DFT results

We ran DFT-PBE on 2H-Si₀.₅Ge₀.₅ and found that its theoretical smallest direct gap is 0.385 eV.
We ran DFT-PBEsol on cubic perovskite NbLiO₃ and found that its lowest optical phonon at the zone centre (negative if imaginary) is -244.9 cm⁻¹.
When zinc-blende CdS (+1.5% strain applied along the [111] axis) is calculated with PET-OMat-S (machine-learned potential), the energy relative to the unstrained cell is 1.287 meV/atom and the uniaxial stress, positive in tension is 1.044 GPa.
When monoclinic PtTi₂ZrSi₄ in Pm (+1.5% strain applied along the [010] axis) is calculated with DFT-PBE, the volume is 16 Å³/atom.
When tetragonal ZrTiPb₂O₆ in P4/mcc is calculated with DFT-PBEsol, the lowest optical phonon at the zone centre (negative if imaginary) is -269.4 cm⁻¹.
We ran HSE06@PBE on h-BN and found that its theoretical band gap is 4.8 eV. Experimentally, BN (P63/mmc) has a band gap of 5.9 eV (hexagonal).
When tetragonal ordered Ta₀.₅Nb₀.₅C in P4/mmm is calculated with DFT-r2SCAN, the density of states within about 0.2 eV of the Fermi level is 0.321 states/eV per atom and the mean Fermi velocity is 8.946 10⁵ m/s.
When hexagonal PdNi₂ in P6̄m2 is calculated with AM05, the density of states within about 0.2 eV of the Fermi level is 1.956 states/eV per atom, the spin polarisation near the Fermi level is -80.39 % and the largest spin moment on one atom is 0.829 μB.
When tetragonal MoAs in I4₁md is calculated with DFT-PBE, the volume is 17 Å³/atom.
We ran DFT-PBE on Hf2S3O in P21 (+1.2% biaxial strain in the (001) plane) and found that its longest distance from O to its first shell of neighbours is 2.119 Å and its strain normal to the (001) plane is -0.912 %.
We ran r2SCAN+D3(BJ) on trigonal ZrTi₂S₆ in P3̄m1 and found that its hole mass (harmonic mean over directions) is 0.608 m_e.
We ran DFT-PBEsol on SrSnO3 in Imma and found that its volume is 13 Å³/atom. In the lab, SrSnO3 (Pnma) shows a volume of 13.13 Å³/atom (diffraction).
We ran DFT-PBEsol on LaTeCl in P4/nmm (-2.4% uniaxial strain along [110]) and found that its lowest optical phonon at the zone centre (negative if imaginary) is 60.98 cm⁻¹.
We ran HSE06+D3(BJ)-ATM on tetragonal HfAl₂SrO₆ in P4/mmm and found that its theoretical band gap is 3.6 eV.
We ran PET-OMAD-S (machine-learned potential) on CaLi2 in I4/mmm and found that its energy of formation is 0.0 eV/atom. Experiment gives CaLi2 (P63/mmc) a formation enthalpy of -8.701 kJ/mol, or -0.03006 eV/atom (solution calorimetry in liquid Sn).
We ran LAK on orthorhombic Sn₂NiCu₃Ag₂ in Amm2 ((001) in-plane biaxial strain of +1%) and found that its density of states within about 0.2 eV of the Fermi level is 0.379 states/eV per atom.
We ran DFT-PBE on beta-TaNO ((001) in-plane biaxial strain of -4.5%) and found that its mean electron mass is 0.56 m_e.
When ReB2-type WB2 in P63/mmc is calculated with DFT-PBEsol, the density is 12.04 g/cm³, the mean distance to the nearest neighbour is 1.947 Å, the lattice constant a is 2.913 Å, the lattice constant c is 7.714 Å and the mean distance from the W site to its 8 nearest neighbours is 2.308 Å. In experiments on WB2 (hexagonal), the density is 12.75 g/cm³.
When rhombohedral Al₁₀CuTa in R3̄ (+2% strain applied along the [0001] axis) is calculated with EAM (force field), the energy relative to the unstrained cell is 1.703 meV/atom and the uniaxial stress, positive in tension is 1.627 GPa.
We ran DFT-PBE on monoclinic ordered Ga₀.₂Al₀.₈Sb in Cm ((100) in-plane biaxial strain of -1.2%) and found that its mean electron mass is 0.17 m_e.
We ran DFT-PBE on HfC in P63mc (-1% biaxial strain in the (0001) plane) and found that its energy relative to the unstrained cell is 1.420 meV/atom and its mean in-plane stress, positive in tension is -1.485 GPa.
When cubic ZrPbO₃ in Pm3̄m is calculated with DFT-PBEsol, the mean electron mass is 0.26 m_e.
When LiOsO3 in R-3c (+1.5% biaxial strain in the (10-10) plane) is calculated with DFT-PBEsol, the density of states within about 0.2 eV of the Fermi level is 0.563 states/eV per atom, the energy relative to the unstrained cell is 3.821 meV/atom and the mean in-plane stress, positive in tension is 4.179 GPa.
We ran DFT-PBEsol on monoclinic Ni₃CoSi₄ in Pm and found that its density of states at the Fermi level is 0.252 states/eV per atom.